{"compound": "TaSn3Se8", "space_group": "P-3m1, trigonal", "system": "on the lattice of TaSn3S8", "method": "rev-vdW-DF2", "density of states within about 0.4 eV of the Fermi level [states/eV per atom]": 0.240}
{"compound": "ε-TeI4", "system": "-1.2% biaxial strain in the (001) plane", "method": "rev-vdW-DF2", "electron effective mass [electron masses]": 0.98}
{"compound": "Cu2HgSiSSe3", "space_group": "Cm", "method": "DFT-PBEsol", "lowest optical phonon at the zone centre (negative if imaginary) [cm⁻¹]": 34.05}
{"compound": "α-Zn2V2O7", "space_group": "C2/c, monoclinic", "system": "on the lattice of Ni2V2O7", "method": "DFT-PBEsol", "calculated smallest direct gap [eV]": 2.461}
{"compound": "SrMg2Au2Pb2", "space_group": "R-3m", "method": "PET-MAD-S 1.6 (machine-learned potential)", "formation energy [eV per atom]": -0.48}
{"compound": "Pb3S2Te", "space_group": "P-3m1, trigonal", "method": "optB86b-vdW", "volume [Å³ per atom]": 28.8}
{"compound": "Hf6Ga2C", "space_group": "P4/mmm, tetragonal", "method": "DFT-PBEsol", "formation energy [eV per atom]": -0.40}
{"compound": "Ta2NbRe4", "space_group": "C2/m, monoclinic", "method": "DFT-PBEsol", "density of states within about 0.2 eV of the Fermi level [states/eV per atom]": 0.617, "shear modulus (Hill average) [GPa]": 143.5, "Young's modulus (Hill average) [GPa]": 372.0, "Poisson's ratio (Hill average)": 0.296, "longitudinal speed of sound in a polycrystal [km/s]": 5.235, "transverse speed of sound in a polycrystal [km/s]": 2.817}
{"compound": "MnS2", "space_group": "P63mc, hexagonal", "system": "-1.2% biaxial strain in the (0001) plane", "method": "r2SCAN+rVV10", "largest spin moment on one atom [μB]": 3.126, "mean in-plane stress, positive in tension [GPa]": -1.968, "lab value": "unstrained MnS2 (Pa-3): ordered moment = 5 μB (for Mn, 4.2 K)"}
{"compound": "NbIrAgAl", "space_group": "P42/mmc, tetragonal", "method": "DFT (r2SCAN)", "density of states within about 0.2 eV of the Fermi level [states/eV per atom]": 0.484}
{"compound": "Mg2Zn4Se5Te", "space_group": "Cm, monoclinic", "system": "+2% biaxial strain in the (100) plane", "method": "hybrid DFT (HSE06)", "lattice constant a [Å]": 21.32, "lattice constant b [Å]": 4.228, "lattice constant c [Å]": 7.310, "density [g/cm³]": 4.464, "mean distance to the nearest neighbour [Å]": 2.523, "shortest distance from Mg to its first shell of neighbours [Å]": 2.555}
{"compound": "WMoO5", "space_group": "Pmma", "method": "rVV10", "remark": "doubtful: it includes the strain energy of another functional's geometry", "formation energy [eV per atom]": -2.13}
{"compound": "TiNb3Ga4", "space_group": "Pmm2, orthorhombic", "system": "+3% biaxial strain in the (001) plane, other dimensions held", "method": "PET-MAD-S 1.6 (machine-learned potential)", "energy relative to the unstrained cell [meV/atom]": 28.33, "mean in-plane stress, positive in tension [GPa]": 8.650}
{"compound": "LiGaSe2", "space_group": "Ibam, orthorhombic", "method": "SCAN", "hole mass (harmonic mean over directions) [m_e]": 0.521}
{"compound": "L12 Ni3Si", "system": "-1% biaxial strain in the (110) plane", "method": "MS-PBEl", "density of states within about 0.2 eV of the Fermi level [states/eV per atom]": 0.542, "mean Fermi velocity [10⁵ m/s]": 1.639, "energy relative to the unstrained cell [meV/atom]": 2.975, "mean in-plane stress, positive in tension [GPa]": -4.748}
{"compound": "ordered Cs0.5Na2.5As", "space_group": "Immm, orthorhombic", "method": "BEEF-vdW", "remark": "without LO-TO splitting", "highest zone-center phonon [cm⁻¹]": 239}
{"compound": "In2Ge2S7", "space_group": "Fd-3m", "system": "at 6 GPa", "method": "DFT (r2SCAN)", "volume [Å³ per atom]": 19.3}
{"compound": "Cs2NaCoC6N6", "space_group": "Fm-3m, cubic", "method": "hybrid DFT (HSE06)", "lattice constant a [Å]": 10.96, "density [g/cm³]": 2.544, "mean distance to the nearest neighbour [Å]": 1.627, "shortest distance from Cs to its first shell of neighbours [Å]": 3.885, "longest distance from Cs to its first shell of neighbours [Å]": 3.970}
{"compound": "Cu2CdSiTe4", "space_group": "Ama2, orthorhombic", "method": "SevenNet-l3i5 (machine-learned potential)", "volume [Å³ per atom]": 28.7}
{"compound": "Mg3Hg2S5", "space_group": "I-4m2", "method": "PET-MAD-S 1.6 (machine-learned potential)", "remark": "without LO-TO splitting", "highest zone-center phonon [cm⁻¹]": 382}
{"compound": "SrZrO3", "space_group": "R3c, rhombohedral", "method": "MS-B86bl", "volume [Å³ per atom]": 14.3, "lab value": "SrZrO3 (Pnma): volume = 13.79 Å³/atom (diffraction)"}
{"compound": "Sr2RuAgZn6", "space_group": "C2/m, monoclinic", "method": "PET-MAD-S 1.6 (machine-learned potential)", "formation energy [eV per atom]": -0.16}
{"compound": "YAgMo2O8", "space_group": "P-3m1, trigonal", "method": "hybrid DFT (HSE06)", "calculated band gap [eV]": 5.06}
{"compound": "kaliochalcite (KH3Cu2S2O10)", "method": "DFT (r2SCAN)", "volume [Å³ per atom]": 10.5}